Calculated properties

compound & symmetry & method & result & lab value \\
\hline
BaZnBi3 & Pmn21 & r²SCAN+rVV10 & σ_abs/V for a small spherical nanoparticle in water at λ = 400–700 nm 17 μm²/μm³; σ_abs/V for a small spherical nanoparticle in water at λ = 700–1350 nm 5.1 μm²/μm³ & - \\
PbInSe2Br & P21/m & r²SCAN+rVV10 & mh* along b 0.17 mₑ; hole effective mass mh* at 14° from the (001) normal 4.0 mₑ; effective hole mass along a direction 14° from the a axis 5.2 mₑ & - \\
RhIrGa2 & P4/mmm & r2SCAN meta-GGA & imaginary part of the interband dielectric function at 0.5 eV 12; imaginary part of the interband dielectric function at 0.75 eV 20; imaginary part of the interband dielectric function at 1 eV 26; imaginary part of the interband dielectric function at 1.25 eV 24; imaginary part of the interband dielectric function at 1.5 eV 16; imaginary part of the interband dielectric function at 2 eV 16 & - \\
TlSr5I5 & C2/m & r²SCAN+rVV10 & distance between the nearest thallium and strontium atoms 3.13 angstrom; distance between the nearest strontium and iodine atoms 3.34 angstrom & - \\
Rb2Zn5As4 & Cmcm & r²SCAN shifted to the HSE06 gap & calculated onset–gap separation (E_onset − E_gap) 0.40 eV; optical absorption edge at 10 μm⁻¹ (direct transitions only) 1.93 eV; optical absorption coefficient for vertical transitions at a wavelength of 589 nm 18 per μm; ideal solar cell efficiency for a 0.5 μm thick absorber with direct absorption only 21.2 % & - \\
CaInGaBi & Pmmm & r²SCAN+rVV10 & average volume per atom 25.6 Å^3/atom & - \\
CaH3SBr3 & Cm & r²SCAN+rVV10 & distance between the nearest hydrogen and sulfur atoms 1.37 angstrom; distance between the nearest hydrogen and bromine atoms 2.15 angstrom; distance between the nearest calcium and bromine atoms 2.84 angstrom & - \\
MnTiO3 & C2/m & r²SCAN+U & average volume per atom 11.7 Å^3/atom & MnTiO3 (R-3): volume 10.89 Å³/atom (diffraction) \\